When Li3(N3)Br2 (space group C2/m) (compare: mixture) is calculated with GGA-PBE, the Eg (PBE) is 4.11 eV. When La1 P2 Ru2 (space group I4/mmm) (compare: elements) is calculated with GGA-PBE, the Eg (PBE) is 0.00 eV. Experimentally, it has a band gap of 0 eV (a metal, no gap). When Al1 Fe2 Ru1 (space group F4̄3m) (compare: mixture) is calculated with GGA-PBE, the Eg (PBE) is 0.00 eV.